DFT results

crystal  space group  system  theory  remark  result  observed
Au1 Sr1 Zn3  I4mm, No. 107  -  r²SCAN  -  volume per atom 20.6 A^3/atom  -
Ir1 P1 Ti1  F-43m, No. 216  -  GGA-PBEsol  -  heat of formation -0.95 eV atom⁻¹  -
Al4 As2 In1 Sb3  I-4m2, No. 119  -  r2SCAN+D3(BJ)  -  orientationally averaged effective hole mass (harmonic average) 0.202 mₑ  -
Ni2Ge3O8  C2/m  -  HSE  doubtful: two programs disagree under PBEsol  calculated energy band gap 4.05 eV  -
N2 Ru1 Sr2  I4/mmm, No. 139  -  GGA-PBEsol  -  arithmetic mean of the Voigt and Reuss shear moduli 35.54 GPa; isotropic Young's modulus in the Voigt–Reuss–Hill (VRH) scheme 91.80 GPa; stiffness matrix element C11 97.83 GPa; stiffness matrix element C12 60.66 GPa; stiffness matrix element C13 43.74 GPa; stiffness matrix element C33 181.3 GPa  -
O4 Si1 Sn1  Pmmm, No. 47  -  MACE-MPA-0+D3(BJ) (machine-learned potential)  -  lowest zone-center optical phonon frequency (negative if imaginary) -201.7 1/cm  -
Au1 La1 Pd1 Ti2  I4mm, No. 107  -  HSE  -  heat of formation -0.40 eV atom⁻¹  -
Cl6 In1 Li2 Na1  R3, No. 146  biaxial ε∥ = -1.6%, (10-10) plane  PET-OMat-S (machine-learned potential)  -  E_strain 1.525 meV/atom; mean in-plane stress σ∥ (positive = tensile) -0.682 GPa  -
Mg2Cd2HgTe5  R3m  -3.6% biaxial strain in the (0001) plane, other dimensions held  GW (G₀W₀@r2SCAN)  -  calculated minimum direct band gap 1.652 eV  -
Cu1 Pt1 Sr1  P-6m2, No. 187  -  HSE  -  DOS near EF (about ±0.2 eV) 0.273 states/eV per atom; average Fermi velocity 9.042 10⁵ m/s  -
Cu2 In1 La1 O4  P-3m1, No. 164  -  GGA-PBEsol  -  bulk elastic modulus 113 GPa  -
Fe1 Nb2  I4/mcm, No. 140  -  HISS  without LO-TO splitting  maximum zone-center phonon frequency (no LO-TO splitting) 337 1/cm  -
Al7 Ga1 N4 P4  R3m, No. 160  -  r²SCAN  -  heat of formation -0.76 eV atom⁻¹  -
Ag1 Sc1 Te2  R3m, No. 160  -  r²SCAN  -  heat of formation -0.95 eV atom⁻¹  -
Ba2 O6 Ta1 Tl1  Fm-3m, No. 225  -  GGA-PBEsol  without LO-TO splitting  maximum zone-center phonon frequency (no LO-TO splitting) 802 1/cm  -
antiperovskite Sc3InN  -  -  r²SCAN  -  volume per atom 17.8 A^3/atom  volume 17.60 Å³/atom (diffraction)
L12 Ag3Mg  Pm-3m  -  GGA-PBEsol  doubtful  average Fermi velocity 11.99 10⁵ m/s  -
Ru1 Sr1 Zn1  P-6m2, No. 187  -  PET-OMat-S (machine-learned potential)  -  stiffness matrix element C44 24.96 GPa; Voigt-Reuss-Hill Poisson ratio ν_VRH 0.332; polycrystalline longitudinal elastic wave velocity vl 3.781 km/s; vt (polycrystal) 1.898 km/s; elastic Debye temperature θD 221.1 K  -
Ca2 Mg1 O4 V1  Cmmm, No. 65  -  r²SCAN  not the ground state  volume per atom 11.8 A^3/atom  -
Au2 Ba1 Se4 Sn1  I222, No. 23  -  LDA  doubtful: it includes the strain energy of another functional's geometry  heat of formation -0.63 eV atom⁻¹  -
hcp Cd  -  [11-20] axis strained uniaxially by -0.75%  GGA-PBEsol  without LO-TO splitting  maximum zone-center phonon frequency (no LO-TO splitting) 116 1/cm  -
Br2 Ca1 Cd1 O2 Pb1  Cm, No. 8  -  HSE  -  lowest zone-center optical phonon frequency (negative if imaginary) 45.12 1/cm  -
Mo1 S4 Sn1  R3m, No. 160  -  LDA  doubtful: it includes the strain energy of another functional's geometry  heat of formation -0.54 eV atom⁻¹  -
K2PbSeSO8  R3m  -  r²SCAN  doubtful  me* 0.95 mₑ  -